DFT results

Hf6MoWCo4 (I4/mmm)
functional: PET-OMat-S (machine-learned potential)
formation energy: -0.25 eV/atom

hexagonal delafossite YCuO2
functional: PBE0
computed smallest direct gap: 4.951 eV

spinel ZnGa2O4 (Fd-3m), -1.5% uniaxial strain along [111], other dimensions held
functional: PBEsol
remark: without LO-TO splitting
highest zone-center phonon: 697 cm-1
expt.: unstrained ZnGa2O4 (Fd-3m): highest zone-centre phonon 706 cm⁻¹ (powder, Raman)

SnSi7 (No. 115), ε_biax = +1% in the (001) plane
functional: PBEsol
energy relative to the unstrained cell: 1.904 meV/atom
mean in-plane stress, positive in tension: 1.435 GPa